Computed values

ordered W$_{0.75}$Mo$_{0.25}$S$_2$ (#187), (0001) biaxial strain, ε$_∥$ = -4.5%, ε$_⊥$ = 0
functional: PBE0@PBE
calculated band gap: 1.96 eV
lab value: W0.75Mo0.25S2 (alloy, P63/mmc): optical gap = 1.9 eV (1 layer, reflectance contrast at room temperature)

Pb$_2$CdAs$_2$ (#36)
functional: TPSS
calculated band gap: 0.44 eV

lanthanum oxytelluride (#139), +1% equibiaxial strain in (001)
functional: TPSS
calculated band gap: 2.08 eV

hexagonal diamond silicon
functional: DFT-LDA
calculated band gap: 0.31 eV
lab value: band gap = 1.2 eV (4-layer polytype, optical transmission)